First-principles data

## PbNbS2 (space group P-6m2)
r²SCAN results
density: 7.03 g/cm^3
energy above the lowest-energy combination of other phases: 27 meV atom⁻¹
cohesive energy: 4.81 eV/atom
D(E_F): 0.32 per eV per atom

## K₃S₄Sb (space group I4̄3m)
G0W0@r2SCAN (with r2SCAN's spin-orbit coupling added) results
calculated min. direct gap (G0W0, incl. SOC): 4.38 eV
calculated energy difference between the lowest direct and fundamental quasiparticle gaps (G₀W₀ including spin–orbit coupling): 0.15 eV

## Rb2LiTeI (space group P4/nmm), temperature: 300
Boltzmann equation in PET-MAD, on a structure that the potential relaxed and DFT didn't results
relative weight of the Wigner coherence term in κ_lat at room temperature (BTE with an ML interatomic potential): 13 %
4ph share of the total scattering rate of heat-carrying phonons at room temperature (phonon BTE with an ML potential): 18 %
mean free path above which phonons carry half of the heat at room temperature (Boltzmann transport, machine-learned potential): 6.8 nm

## Sr2PbMoO6 (space group C2/m)
r2SCAN, of the electrons alone, at long wavelengths results
refractive index (RI): 2.500
birefringence: 0.049

## BaC₃Pd (space group P6/mmm)
GGA-PBEsol results
net magnetization: 0.00 μB/atom

## AlSeCl (space group P21/m), gap: HSE06
the Bethe-Salpeter equation (on r2SCAN's bands) results
E_b^BSE (lowest singlet exciton): 0.534 eV
energy of the first bright exciton relative to the lowest singlet exciton: 499 meV
E(S_1) − E(T_1): 168.9 meV

## CuSbTe (space group Cmcm)
r2SCAN, from the optical spectrum results
intraband plasma frequency: 5.79 eV

## Cd₄Sc₃ (space group R3̄)
r²SCAN results
density: 6.41 g/cm^3
energy above the lowest-energy combination of other phases: 16 meV atom⁻¹
cohesive energy: 2.63 eV/atom
D(E_F): 0.71 per eV per atom

## O₅Pb₄Zn (space group I4̄)
r²SCAN results
atomic volume: 18.8 Å³ per atom

## CsTl3I4 (space group R-3m)
r²SCAN results
density: 5.51 g/cm^3
energy above the lowest-energy combination of other phases: 9 meV atom⁻¹
cohesive energy: 2.50 eV/atom

## O₃PbTi (space group Cmcm)
r2SCAN, of the electrons alone, at long wavelengths results
birefringence: 0.078
refractive index (RI): 2.670
experimental value: O3PbTi (P4mm): refractive index = 2.668 (ceramic, at 633 nm, 300 K, ellipsometry)

## As₂CsNbO₈ (space group C2/m)
r2SCAN+rVV10 results
density: 4.05 g/cm^3
energy above the lowest-energy combination of other phases: 17 meV atom⁻¹
cohesive energy: 5.01 eV/atom

## cotunnite-type SnCl2 (space group Pnma)
HSE results
calculated VBM–CBM gap: 3.91 eV
experimental value: band gap = 3.9 eV (300 K, diffuse reflectance)

## FRbS₂Zr (space group P2₁/m)
the Bethe-Salpeter equation (on r2SCAN's bands) results
total oscillator strength of the lowest bright exciton: 1.65 per nm³
E(S_1) − E(T_1): 82.9 meV
oscillator strength of the first bright exciton along its strongest polarization direction: 5.0 per nm³
E_b^BSE (lowest singlet exciton): 0.703 eV
energy of the first bright exciton relative to the lowest singlet exciton: 271 meV
offset above S_1 of the lowest singlet exciton that is not optically dark: 271 meV

## IrTeCl (space group P42/mmc)
r2SCAN+rVV10 results
atomic volume: 25.5 Å³ per atom

## B₂Th (space group P6/mmm)
r²SCAN results
electrical resistivity due to phonon scattering at room temperature in the direction of highest conductivity, calculated with r²SCAN: 12.66 micro-ohm cm
ratio of the largest to the smallest principal resistivity calculated with r2SCAN: 1.16
ρ_ph(77 K) from Ziman's formula with r2SCAN: 1.42 micro-ohm cm
r2SCAN relative temperature coefficient of the electron-phonon resistivity, d(ln ρ)/dT, at room temperature: 0.461 % per K
Drude transport lifetime τ_tr at room temperature: 17.4 fs
plasma energy ħω_p (r2SCAN): 4.49 eV

## tetragonal OSZr
r2SCAN with independent particles and r2SCAN's gap, where absorption reaches 1 per μm results
threshold energy hν for an absorption coefficient of 1 per micron: 2.02 eV

## HoO₃Ti (space group Pnma)
r²SCAN results
density: 7.63 g/cm^3
energy above the lowest-energy combination of other phases: 21 meV atom⁻¹

## K2PdBr6 (space group Fm-3m)
rev-vdW-DF2 results
atomic volume: 29.7 Å³ per atom

## Ga₂MgS₄ (space group R3̄m)
an independent-particle absorption spectrum (r2SCAN+rVV10, shifted to HSE06's gap) results
birefringence at a wavelength of 589 nm: 0.094
n(589 nm): 2.41
calculated absorption onset relative to the band gap: 0.93 eV

## Au₂Be₂Th (space group I4/mmm)
r²SCAN results
atomic volume: 17.4 Å³ per atom

## WSi2P4 (space group R3m)
r2SCAN+rVV10 with independent particles and HSE06's gap, at long wavelengths results
long-wavelength birefringence in the independent-particle approximation: 0.641
index of refraction n(λ → ∞) at the independent-particle level: 3.69

## KS₂Y (space group R3̄m)
r²SCAN results
remark: without LO-TO splitting
highest Γ-point phonon frequency: 274 cm⁻¹

## Li2Nb2TeS3 (space group P3m1), temperature: 300
Boltzmann equation in PET-MAD, on a structure that the potential relaxed and DFT didn't results
average lattice thermal conductivity at room temperature from the Boltzmann transport equation with a machine-learned potential: 9.72 W m⁻¹ K⁻¹
lattice thermal conductivity along the most conductive direction at room temperature from the Boltzmann transport equation with a machine-learned potential: 13.82 W m⁻¹ K⁻¹
lowest directional lattice thermal conductivity at room temperature from the Boltzmann transport equation with a machine-learning interatomic potential: 1.53 W m⁻¹ K⁻¹
max/min LTC anisotropy at room temperature (MLIP-BTE): 9.05
average isotopically pure lattice thermal conductivity at room temperature (BTE, machine-learning potential): 9.91 W m⁻¹ K⁻¹
phonon ⟨Γ/ω⟩ at room temperature (MLIP, BTE): 1.3 %